orthorhombic calcium bromide | r2SCANh | lattice constant a: 6.587 Å | lattice constant b: 6.931 Å | lattice constant c: 4.338 Å; vs measured: a = 6.584, b = 6.871, c = 4.342 Å (diffraction, on the paper's own axes)
zirconium tungstate [P2$_1$3] | HSE06, corrected for spin-orbit coupling | formation energy: -2.5 eV per atom
BaV$_6$O$_{11}$ [P6$_3$/mmc] | optB86b-vdW | spin moment of V: 1.16 μB
CsGdHgSe$_3$ [Cmcm] | HSE06+D3 (remark: in its own antiferromagnetic order) | magnetic moment: 0.0 μB per atom
L12 Cu$_3$Au [Pm-3m] | r2SCANh | elastic constant C33: 190 GPa | elastic constant C44: 74.4 GPa | elastic constant C66: 74.4 GPa; vs measured: C44 66.3 GPa (fcc, single crystal, ordered)
perovskite calcium stannate | GGA-PBEsol | isotropic shear modulus: 81.5 GPa | isotropic Young's modulus: 208 GPa | isotropic Poisson's ratio: 0.278 | elastic constant C11: 287 GPa | elastic constant C12: 97.2 GPa | elastic constant C13: 115 GPa; vs measured: shear modulus 88 GPa (powder, ultrasonic interferometry)
cubic cesium silver antimony chloride | revPBE | formation energy: -1.3 eV per atom
O3-LiVO$_2$ | r2SCAN+U | volume: 9 Å³ per atom
B2 TiNi [Pm-3m] | rVV10 | isotropic shear modulus: 29.4 GPa | isotropic Young's modulus: 83.1 GPa | isotropic Poisson's ratio: 0.414 | elastic constant C11: 180 GPa | elastic constant C12: 153 GPa | elastic constant C13: 153 GPa; vs measured: Young's modulus 83 GPa (austenite, approximate), Poisson's ratio 0.33 (austenite, typical value for wire), C11 180 GPa (B2), C12 150 GPa (B2); TiNi (phase not stated): shear modulus 27 GPa (parent (austenite) phase)
strontium azide [Fddd] | r2SCANh | calculated band gap: 4.9 eV
szomolnokite (FeSO$_4$·H$_2$O) | PBEsol, at 300 K with vibrations, on the crystal relaxed again in that | volume: 10 Å³ per atom; vs measured: volume 10.12 Å³/atom (diffraction)
potassium metasilicate [P2$_1$/c] | HSEsol | volume: 16 Å³ per atom; vs measured: volume 16.80 Å³/atom (diffraction)